DFT results

crystal, case, method, magnetic moment [μB per atom], experimental value
L10 NiFe, "ε_[001] = +3%, uniaxial", GGA-PBEsol, 1.57, "unstrained NiFe (alloy, Fm-3m): saturation moment per atom 1.64 μB (magnetic induction)"